Simulation summary

r2SCAN run on SrZrO3 (R-3) finished: volume per atom = 15 Å³/atom; vs experimental value: SrZrO3 (Pnma): volume 13.79 Å³/atom (diffraction)
r²SCAN+U run on orthorhombic Ca1 Mn2 O6 Pt1 (Cmmm, orthorhombic) finished: energy of the lowest non-ferromagnetic order relative to the ferromagnetic state = 12 meV per magnetic atom
PBE run on orthorhombic Er3 La1 N2 O3 (Cmcm, orthorhombic) finished: volume per atom = 15 Å³/atom
r2SCAN run on tetragonal Pt3 Si1 Th2 (P4/nmm, tetragonal), no spin finished: formation energy = -1.1 eV atom⁻¹
r2SCAN run on antifluorite Mg2Sn (Fm-3m) finished: volume per atom = 26 Å³/atom; vs experimental value: volume 25.80 Å³/atom (diffraction)
r2SCAN run on orthorhombic Ba1 N8 P4 Sr1 (Imm2, orthorhombic) finished: G = 101 GPa, Young's modulus = 245 GPa
r²SCAN+rVV10 run on rhombohedral Cd1 In4 Sb4 Se1 (R3m, rhombohedral) finished: net magnetization = 0.0 μ_B/atom
r²SCAN+U run on trigonal Fe1 O1 (P321, trigonal) finished: formation energy = -1.4 eV atom⁻¹; vs experimental value: Fe1 O1 (Fm-3m): formation enthalpy -272 kJ/mol (powder, tabulated thermochemical value)
DD-r²SCANH with spin-orbit coupling run on monoclinic Li2 O7 Pd3 (C2/m, monoclinic) finished: offset of the lowest direct gap above the band gap computed with DD-r²SCANH = 0.10 eV
r²SCAN+rVV10 run on hexagonal Gd1 Hg2 (P6/mmm, hexagonal) finished: density = 13.12 g/cm3, energy relative to competing phases = -38 meV/atom, cohesion energy = 2.46 eV atom⁻¹, total DOS at the Fermi energy = 0.53 per eV per atom
HSE06 run on Ba2AuI5 (C2/m) finished: calculated Eg (direct) = 4.18 eV, density = 4.54 g/cm3, energy relative to competing phases = 24 meV/atom
r2SCAN run on tetragonal Ba2 Fe1 Mo1 O6 (P4/mmm, tetragonal) finished: formation energy = -2.5 eV atom⁻¹